First-principles data

[r2SCAN+rVV10] Hf6O12(O2) (space group P-1): cell volume per atom = 12.0 Å³/atom
[r2SCAN meta-GGA] Nb3Si (space group Pnma), ISPIN = 1: cell volume per atom = 17.0 Å³/atom; vs measured: Nb3Si (Pm-3m): volume 18.79 Å³/atom (diffraction)
[r2SCAN+rVV10] MnCoSe3 (space group Pmn21): cell volume per atom = 18.2 Å³/atom
[r2SCAN+rVV10] VNbS6 (space group Pm): cell volume per atom = 18.5 Å³/atom
[r2SCAN+U] Fe2F7 (space group Imma): cell volume per atom = 13.7 Å³/atom
[r2SCAN+U] Mo3FeO6 (space group R3): cell volume per atom = 11.6 Å³/atom
[r2SCAN+rVV10] AuCu4PO4 (space group P-1): cell volume per atom = 12.0 Å³/atom
[r2SCAN+rVV10] VSCl (space group F-43m): cell volume per atom = 19.1 Å³/atom